First-principles data

- MgWO<sub>4</sub> (No. 141): DFT-PBEsol volume 12.7 Å³/atom; vs experimental value: MgWO4 (P2/c): volume 11.00 Å³/atom (diffraction)